First-principles data

At the HSE06 level, ScTaCo in P4/nbm (remark: doubtful: it includes the strain energy of another functional's geometry) shows a formation energy per atom of 0.03 eV/atom. At the LDA level, SrCaPd2Al6 in Amm2 (remark: doubtful: it includes the strain energy of another functional's geometry) shows a formation energy per atom of -0.56 eV/atom. At the r2SCAN-L level, Cs2Sc2Bi2S in I4/mmm (remark: doubtful: it includes the strain energy of another functional's geometry) shows a formation energy per atom of -1.08 eV/atom. At the HSE06 level, Cu2ZnGaTe4 in I-4 shows a formation energy per atom of -0.37 eV/atom. According to PBEsol, CsGaTe2 in Ama2 has a formation energy per atom of -0.66 eV/atom. At the PBEsol level, Zr2TiMg3 in P4/mmm shows a formation energy per atom of 0.18 eV/atom. According to PBEsol, AgCdCO3H in P-6m2 has a formation energy per atom of -0.74 eV/atom. At the RPA@r2SCAN level, Ca2IrO4 in I4/mmm shows a formation energy per atom of -2.06 eV/atom. At the PBEsol level, LaGaSn in P6/mmm shows a formation energy per atom of -0.58 eV/atom. According to TM, PbRhF6 in R-3m (remark: doubtful: it includes the strain energy of another functional's geometry) has a formation energy per atom of -1.94 eV/atom. At the SevenNet-0 (machine-learned potential) level, Zn2SnPbAs4 in Ama2 shows a formation energy per atom of -0.10 eV/atom. According to WC, B2 PdCu in Pm-3m (remark: doubtful: it includes the strain energy of another functional's geometry) has a formation energy per atom of -0.11 eV/atom. When it is measured, the formation enthalpy is -25.3 kJ/mol. At the r²SCAN level, YZnSn in P63/mmc shows a formation energy per atom of -0.61 eV/atom. At the LDA level, Zr3TiO8 in P-43m shows a formation energy per atom of -3.82 eV/atom. At the r²SCAN level, Sc3GaAl3N7 in R3m shows a formation energy per atom of -1.54 eV/atom. According to HSE06, BeCdSnPbP4 in I-4 has a formation energy per atom of -0.09 eV/atom. At the LDA level, YFeC2 in Cc shows a formation energy per atom of -0.41 eV/atom. At the MS-B86bl level, Co4PtNi in P-6m2 shows a formation energy per atom of -0.02 eV/atom. According to BEEF-vdW, La2Fe2CSi2 in C2/m (remark: doubtful: it includes the strain energy of another functional's geometry) has a formation energy per atom of -0.56 eV/atom. According to PBEsol, Ba2SrZr2HfO9 in P-3m1 has a formation energy per atom of -3.44 eV/atom. According to HSE06, digallium tritelluride in I41md (remark: doubtful: it includes the strain energy of another functional's geometry) has a formation energy per atom of -0.42 eV/atom. Experimentally, Ga2Te3 (F-43m) has a formation enthalpy of -199 kJ/mol (298 K, calorimetry). At the vdW-DF3-opt1 level, zirconium monogermanide in F-43m (remark: doubtful: it includes the strain energy of another functional's geometry) shows a formation energy per atom of 0.23 eV/atom. At the mBEEF level, Ti5Ga2C3 in R-3m (remark: doubtful: it includes the strain energy of another functional's geometry) shows a formation energy per atom of -0.88 eV/atom. According to HSE06+D3(BJ), C2N4O4Te3 in C2/c (remark: doubtful: it includes the strain energy of another functional's geometry) has a formation energy per atom of 0.50 eV/atom.